DFT results

ordered AlSe0.5S0.5 (space group #31), uniaxial strain ε = +1% along [001] by HSE06@PBE => theoretical bandgap energy 2.5 eV
Al2BaB2O7 (space group #155) by revPBE+D3 => theoretical bandgap energy 5.0 eV; vs experimental value: optical gap 6.19 eV
TiSi2C3 (space group P3m1), -4.5% biaxial strain in the (0001) plane, other dimensions held by DFT-PBEsol => theoretical bandgap energy 1.0 eV
NiCoB2 (space group P21/m), -0.5% uniaxial strain along [100] by vdW-DF => theoretical bandgap energy 0.0 eV